How well do first-principles methods describe Au5Sn (R32)?

Young's modulus
- calculated, PET-MAD-S 1.6 (machine-learned potential): 49.26 GPa
- calculated, r2SCAN+rVV10: 58 GPa
- calculated, DFT (PBEsol): 66 GPa
- calculated, DFT (r2SCAN): 42 GPa
- lab: 76 GPa (nanoindentation)
- lab: 62 GPa (resonance)

Lattice constant c
- calculated, DFT (r2SCAN): 14.52 Å
- calculated, DFT (PBEsol): 14.4 Å
- calculated, DFT (PBE): 14.66 Å
- calculated, DFT-LDA: 14.34 Å
- lab: 14.333 Å (diffraction)

Lattice constant a
- calculated, DFT (PBE): 5.175 Å
- calculated, DFT (r2SCAN): 5.13 Å
- calculated, DFT (PBEsol): 5.079 Å
- calculated, DFT-LDA: 5.025 Å
- lab: 5.092 Å (diffraction)